First-principles data

Within HSE06+D3, rock-salt BaTe is found to have a calculated energy gap of 2.2 eV.
In the lab, Ag5IO6 (R-3c) shows a band gap of 1.4 eV (optical). Within r²SCAN+rVV10, corrected for spin-orbit coupling, Ag₅IO₆ [R3̄c] is found to have a calculated energy gap of 0.3 eV.
KIn(TeO₃)₂ [Pnma] (r2SCAN-optimized structure) was studied in HSE06, where its calculated energy gap equals 4.1 eV.
In the lab, LiNiPO4 (Pnma) shows an optical gap of 5.1 eV (powder, main absorption edge in diffuse reflectance). LiNiPO₄ [Pnma] was studied in HSE06, where its calculated energy gap equals 5.5 eV.
When CsCl (Pm-3m) is measured, the band gap is 8.3 eV (CsCl type, mostly low-temperature values). B2 CsCl was studied in r²SCAN-L, where its calculated energy gap equals 5.6 eV.
When Sr2MgSi2O7 (P-421m) is measured, the optical gap is 7.29 eV (powder, 10 K, host exciton peak in synchrotron VUV excitation spectrum). Within optB86b-vdW, melilite-type Sr₂MgSi₂O₇ is found to have a calculated energy gap of 4.6 eV.
When NaOsO3 (Pnma) is measured, the band gap is 0.1 eV (extrapolated to 0 K, by optical conductivity). Within HSE06, corrected for spin-orbit coupling, perovskite NaOsO₃ is found to have a calculated energy gap of 1.5 eV.
Bi₃(TeO₆)(BO₃) [P6₃] (r2SCAN-optimized structure) was studied in HSE06, where its calculated energy gap equals 4.0 eV.